DFT results

According to r²SCAN, Sr2H2(BH4)Br (R3m) has a magnetic moment per atom of 0.00 μB/atom. According to HSE06, GaTeI (P-3m1) has a calculated VBM–CBM gap of 1.60 eV. According to GGA-PBEsol, AlB2-type YB2 has a logarithmically averaged phonon energy ħω_log of 39.9 meV, a London penetration depth λL in the clean limit of 44 nm, an intrinsic coherence length ξ0 of 1399 nm and a twice the first moment of the Eliashberg function α²F(ω) of 957 meV². At the r²SCAN level, Ac2BeO4 (Pnma) shows an atomic volume of 13.7 Å3/atom. At the PBEsol, at 300 K with vibrations level, PtO (P42/mmc) shows a PBEsol volume at 300 K including vibrational effects of 12.78 Å3/atom. Experiment gives PtO (P42/mmc) a volume of 12.34 Å³/atom (diffraction). According to r2SCAN+rVV10, BaZnTh2N4 (barium zinc thorium nitride) (R-3m) has a ρ of 7.36 g/cm³, an atomisation energy per atom of 5.54 eV per atom and a total DOS at the Fermi energy of 0.526 per eV per atom. At the strained cells' levels (r2SCAN, without spin-orbit coupling) level, AcGaAlH (actinium gallium aluminum hydride) (P3m1) (temperature: 300, bands: hse06, carriers: holes, doping: 19) shows a deformation potential constant for holes of 3.8 eV. According to r²SCAN, Na2CaHg intermetallic (P4mm) has a ΔEf of -0.27 eV per atom.